Simulation summary

1. MnFe5Al4 (space group P4/mmm): PBEsol volume 11.3 Å³/atom
2. PbSn4Te5 (space group C2/m): PBEsol volume 31.6 Å³/atom
3. W2Co3Ni3 (space group R32), +0.75% biaxial strain in the (0001) plane: PBEsol volume 11.6 Å³/atom
4. ZrSeS (space group P-4m2), +0.5% uniaxial strain along [100]: PET-MAD-S 1.6 (machine-learned potential) volume 25.3 Å³/atom
5. LiAgScAlSe4 (space group Aem2): HSE06 volume 25.6 Å³/atom
6. V4Si2CN (space group P-3m1): MACE-MPA-0 (machine-learned potential) volume 11.1 Å³/atom
7. Y2PdZn (space group P4/mmm): r2SCAN+rVV10 volume 21.7 Å³/atom
8. tausonite (strontium titanium oxide), +2.4% biaxial strain in the (111) plane: rigid-ion Morse (force field) volume 12.5 Å³/atom [observed: unstrained SrTiO3 (Pm-3m): volume = 11.91 Å³/atom (diffraction)]
9. Au2CuPbSe4 (space group I-42m): PBEsol volume 25.3 Å³/atom
10. TlVN2 (space group Fd-3m): PET-MAD-S 1.6 (machine-learned potential) volume 17.3 Å³/atom
11. Li2MgNi3H9 (space group P-3m1), +3% biaxial strain in the (0001) plane: vdW-DF-C09 volume 7.1 Å³/atom
12. YGe2TaO8 (space group I-4m2), +3% uniaxial strain along [001]: PBEsol volume 12.1 Å³/atom
13. Pd5Co2SiGe3 (space group P3m1): MACE-MPA-0 (machine-learned potential) volume 15.1 Å³/atom
14. MgBeMn2Te4 (space group Cm), +1.5% uniaxial strain along [010]: PBEsol volume 28.3 Å³/atom
15. Mg3In2Sn3 (space group Immm): SG4 volume 23.6 Å³/atom
16. C12H12Br4CuN2 (space group P-1): r2SCAN+D3(BJ) volume 12.1 Å³/atom [observed: volume = 12.62 Å³/atom (120 K, diffraction)]
17. YLuSc2O6 (space group P-3m1): r2SCAN volume 13.4 Å³/atom
18. copper selenophosphate (Cu3PSe4) (space group Pmn2_1): r2SCAN volume 20.4 Å³/atom [observed: volume = 20.45 Å³/atom (diffraction)]
19. Mg6SnAl (space group P4/mmm): vdW-DF2 volume 22.7 Å³/atom
20. Lu3ScO6 (space group R-3): r2SCAN volume 13.5 Å³/atom
21. BaPbAl4Se4Te4 (space group C222): HSE06 volume 31.3 Å³/atom
22. MgV2ZrO6 (space group R3), spins ferromagnetic: PBEsol volume 10.5 Å³/atom
23. Y2O (space group I4_1/amd): r2SCAN volume 20.2 Å³/atom
24. In5N2Sb3 (space group Imm2), -1.6% uniaxial strain along [010]: PET-OMAD-S (machine-learned potential) volume 23.0 Å³/atom